In the lab, In0.5Ga0.5N (alloy, wurtzite, P63mc) shows a band gap of 1.75 eV (film, 295 K, optical absorption). According to DFT-PBEsol, ordered In0.5Ga0.5N(11-20) surface [R3m] (8.4 Å thick layer) has a computed minimum vertical band gap of 0.670 eV.
According to DFT-PBE, Ge2NPO(010) surface [Cc] (12.4 Å thick layer) has a computed minimum vertical band gap of 1.373 eV.
In experiments on bulk Mg2Ge (Fm-3m), the smallest direct gap is 1.64 eV. At the HSE06+D3(BJ) level, cubic dimagnesium germanide(111) surface (11.0 Å thick layer) shows a computed minimum vertical band gap of 1.366 eV.
In the lab, bulk CdSe (sphalerite, F-43m) shows a band gap of 1.7 eV (300 K, direct). According to HSE06@PBE, zincblende cadmium(II) selenide(110) surface [F-43m] (10.9 Å thick layer) has a computed minimum vertical band gap of 1.951 eV.
According to hybrid DFT (HSE06), Pb3S2Se(11-20) surface [P-3m1] (4.2 Å thick layer) has a computed minimum vertical band gap of 2.525 eV.
According to hybrid DFT (HSE06), HfSiTe4(110) surface [Cmc21] (3.8 Å thick layer) has a computed minimum vertical band gap of 2.206 eV.
In the lab, GaS (P63/mmc) shows a smallest direct gap of 2.79 eV (powder, diffuse reflectance). At the HSE06@PBE level, 2H-gallium monosulfide shows a computed minimum vertical band gap of 2.556 eV.
According to DFT-PBEsol, the (11-20) surface of AgInGe2O6 [R-3] (5.2 Å film) has a computed minimum vertical band gap of 1.065 eV.
Measurements on Ga2O3 (C2/m) find a smallest direct gap of 4.9 eV (β, ARPES). According to HSE06@PBE, beta-gallium sesquioxide has a computed minimum vertical band gap of 4.024 eV.
In experiments on Rb2PtI6 (Fm-3m), the optical gap is 1.33 eV (powder). According to DFT (LDA), Rb2PtI6 [Fm-3m] has a computed minimum vertical band gap of 0.194 eV.
When GaP0.5As0.5 (alloy, F-43m) is measured, the smallest direct gap is 2.04 eV (polycrystal, 1e+17 carriers per cm³, 300 K, electroreflectance). At the HSE06@PBE level, ordered GaP0.5As0.5(100) surface [P-4m2] (5.9 Å thick layer) shows a computed minimum vertical band gap of 1.456 eV.
According to HSE06@PBE, a 2D slab of ordered Mg0.5Zn0.5Cl2 [C2/m] (1-layer-thick film) has a computed minimum vertical band gap of 6.147 eV.